Compound, Space group, Theory, Average volume per atom [Å³ per atom], measured
Sb₃GaSe₂S₂Te₂, No. 8, r2SCAN+D4, 27.6, -
AlSb (aluminum antimonide), No. 216, DFT (PBEsol), 29.2, volume 28.86 Å³/atom (diffraction)
Ta2Nb2C3, R3m, DFT (PBEsol), 12.2, -
ordered Al₀.₅In₂.₅GaN₃As, No. 44, DFT (PBEsol), 16.4, -
M-YTaO₄, No. 15, DFT (PBE), 12.6, YTaO4 (P2/c): volume 12.25 Å³/atom (diffraction)
In₃PAsSb, No. 44, DFT (PBE), 30.7, -
W-Al compound W₃Al, No. 71, EAM (force field), 16.5, -
BaPbBiSbS6, Cm, vdW-DF-cx, 26.7, -